Computed values

1. alpha-quartz O2Si (space group P3_221, No. 154): rigid-ion Morse (force field) (remark: without LO-TO splitting) ω_max(Γ) 1052 cm⁻¹ [measured: highest zone-centre phonon 1157 cm⁻¹ (1.5 K, infrared reflectivity fit)]
2. PtS (space group P42/mmc): PET-OMAD-S (machine-learned potential) volume 18.3 A^3/atom [measured: volume 18.36 Å³/atom (diffraction)]